DFT results

When unstrained BiOBr (P4/nmm) is measured, the volume is 20.64 Å³/atom (diffraction). HSE06+D3 gives tetragonal BiOBr (space group P4/nmm) (-1.5% biaxial strain in the (001) plane) a cell volume per atom of 21.3 Å^3/atom.
HSE06+D3 gives ZrTi3S8 (space group P2/m) a cell volume per atom of 21.0 Å^3/atom.